DFT results

formula & symmetry & system & measured & theory & remark & vL (polycrystal) [km/s] & shear sound speed (polycrystalline) [km/s] & Debye temperature derived from elastic moduli [K] \\
\hline
OSSn & P2_13, No. 198 & - & - & MACE-MPA-0 (machine-learned potential) & - & 4.198 & 1.340 & 180.4 \\
A15 Nb3Si & - & - & Debye temperature 310 K (A15) & SevenNet-l3i5 (machine-learned potential) & - & 6.327 & 3.333 & 432.4 \\
Bi4Mg3Y2 & P-43m, No. 215 & - & - & MACE-MPA-0 (machine-learned potential) & - & 2.982 & 0.915 & 92.49 \\
Co2Nb & Fd-3m, No. 227 & - & Debye temperature 495 K (MgCu2 type, calorimetric, extrapolated to 0 K) & PET-OMat-S (machine-learned potential) & - & 6.166 & 3.474 & 493.9 \\
cubic SrSnO3 & Pm-3m & - & - & MACE-MPA-0 (machine-learned potential) & - & 6.456 & 3.748 & 515.3 \\
KPbCl3 & Pm-3m & - & - & MACE-MPA-0 (machine-learned potential) & - & 3.163 & 1.616 & 161.6 \\
Co7Ge6V4 & Im-3m, No. 229 & - & - & MACE-MPA-0 (machine-learned potential) & - & 5.894 & 3.189 & 452.8 \\
O6SbSrTa & F-43m, No. 216 & - & - & SevenNet-0+D3(BJ) (machine-learned potential) & - & 7.087 & 4.008 & 554.0 \\
antifluorite dimagnesium stannide & Fm-3m, No. 225 & - & Debye temperature 240 K & PET-MAD-S 1.6+D3(BJ) (machine-learned potential) & - & 4.971 & 3.034 & 340.6 \\
ZrCd2 & Fd-3m & on the lattice of ZrZn2 & - & PET-OMat-S (machine-learned potential) & - & 6.054 & 3.053 & 396.7 \\
rock-salt GeS & Fm-3m & - & - & PBEsol & - & 5.609 & 3.429 & 422.4 \\
antiperovskite OPbSr3 & Pm-3m, No. 221 & - & - & PBE & doubtful & 3.843 & 2.405 & 256.9 \\
rock-salt lead(II) selenide & - & - & longitudinal speed of sound 3200 m/s (300 K, ultrasonic pulse-echo), transverse speed of sound 1760 m/s (NaCl type), Debye temperature 138 K (cubic, single crystal) & LDA & - & 3.379 & 1.905 & 210.2 \\
Cu3Au-type Pt3Ti & - & on the lattice of TiAl3 & - & EAM (force field) & - & 2.604 & 0.499 & 66.06 \\
cesium tin(IV) bromide (Cs2SnBr6) & Fm-3m, No. 225 & on the lattice of Cs2SnI6 & - & MACE-MPA-0 (machine-learned potential) & - & 1.179 & 0.718 & 64.84 \\
B2 TiCo & Pm-3m & - & Debye temperature 400 K (from elastic constants, quoted from Siethoff) & PET-OMat-S (machine-learned potential) & - & 5.859 & 3.041 & 427.9 \\
CuAu-I ordered InGaAs2 & P-4m2 & - & - & LDA & doubtful: the k-mesh, or the interpolation on it, may be too coarse & 4.402 & 2.386 & 272.1 \\
ordered Cd0.75Zn0.25Se & P-43m, No. 215 & - & - & SevenNet-0 (machine-learned potential) & - & 3.491 & 1.600 & 176.2 \\
Al4HgSe8V & F-43m, No. 216 & - & - & PET-OMat-S (machine-learned potential) & - & 4.369 & 2.205 & 259.0 \\
inverse perovskite Ba3OPb & - & - & - & MACE-MPA-0 (machine-learned potential) & - & 3.145 & 1.804 & 184.4 \\
SnGe & P63/mmc & - & - & PBEsol & - & 3.251 & 1.410 & 165.0 \\
CuAu-ordered GaAs0.5Sb0.5 & - & - & - & PBEsol & doubtful: the k-mesh, or the interpolation on it, may be too coarse & 4.301 & 2.425 & 272.6 \\
ordered In0.75Ga0.25P & P-43m, No. 215 & on the lattice of In3GaAs4 & - & PBE & doubtful & 4.176 & 2.575 & 278.1 \\
VRuSi & F-43m & - & - & MACE-MPA-0 (machine-learned potential) & - & 6.443 & 3.012 & 401.4 \\
full-Heusler AlMn2V & - & - & - & MACE-MPA-0 (machine-learned potential) & - & 6.763 & 3.676 & 530.8 \\
AlSc3Si & Pm-3m, No. 221 & - & - & PET-OMat-S (machine-learned potential) & - & 6.674 & 3.957 & 448.2 \\
BSc3Sn & Pm-3m, No. 221 & on the lattice of Sc3BPb & - & PET-OMat-S (machine-learned potential) & - & 6.304 & 3.957 & 473.6 \\
rock-salt SnTe & Fm-3m & - & longitudinal speed of sound 3005 m/s, transverse speed of sound 1838 m/s, Debye temperature 132 K (cubic) & r²SCAN & - & 3.556 & 2.068 & 214.5 \\
Fe3Ge & Pm-3m, No. 221 & - & - & MACE-MPA-0 (machine-learned potential) & - & 5.577 & 2.771 & 402.2 \\
AuZnAl & F-43m & - & - & MACE-MPA-0 (machine-learned potential) & - & 3.571 & 1.407 & 178.8 \\
cubic zirconium oxide & - & - & ZrO2 (phase not stated): longitudinal speed of sound 7020 m/s (ceramic, sample density 5.70 g/cm3), transverse speed of sound 3660 m/s (ceramic, sample density 5.70 g/cm3) & PET-MAD-S 1.6 (machine-learned potential) & - & 8.234 & 4.615 & 688.8 \\
AgSe3 & Im-3m, No. 229 & - & - & PET-OMat-S (machine-learned potential) & - & 3.744 & 1.553 & 188.2 \\